{"formula": "Sn2SSe3", "sg": "Pmn21", "case": "sheet, 1 layer", "xc": "PET-OMat-S+D3(BJ) (machine-learned potential)", "energy of cleavage [J m-2]": 0.3}
{"formula": "orthorhombic GaAlSb₂", "sg": "Pca2₁, #29", "case": "substitutional Sn on the Ga site, site fraction 1/8", "xc": "r2SCAN meta-GGA", "unit-cell edge length a [Å]": 7.565, "unit-cell parameter b [Å]": 7.567, "length of lattice vector c [Å]": 7.567, "ΔV/V (per-atom volumes) [%]": 1.162}
{"formula": "orthorhombic PdNi₃B₂", "sg": "Fmm2, #42", "case": "(110) surface, t_film = 5.6 Å", "xc": "SCAN+rVV10", "work function [eV]": 5.0}
{"formula": "monoclinic Y₂Al₃Si₂", "sg": "C2/m, #12", "case": "(100) surface, t_film = 14.9 Å", "xc": "HSE06 hybrid DFT", "calculated bandgap [eV]": 0.0}
{"formula": "1T-TaTe₂", "sg": "P-3m1, #164", "xc": "HSE06+D3(BJ)", "calculated bandgap [eV]": 0.0, "measured": "TaTe2 (C2/m): band gap 0 eV (metallic, no gap)"}
{"formula": "SrPd₅Bi₂", "case": "film, in (001) orientation,, ~12 Å thick, indexed on the ordered crystal's axes, outermost Bi replaced by Sb", "xc": "SCAN+rVV10", "electronic density of states near the Fermi level (within about 0.2 eV) [states/eV per atom]": 0.720}
{"formula": "ZrMo2VS8", "sg": "Pmm2", "case": "As substituting for S (next to 2 Mo and 1 V), 1 in 16", "xc": "rVV10", "electronic density of states near the Fermi level (within about 0.4 eV) [states/eV per atom]": 0.641}
{"formula": "monoclinic Hf₂Zr₂Zn₂In₅", "sg": "Pm, #6", "xc": "r2SCAN+SOC", "average volume per atom [Å³ per atom]": 21}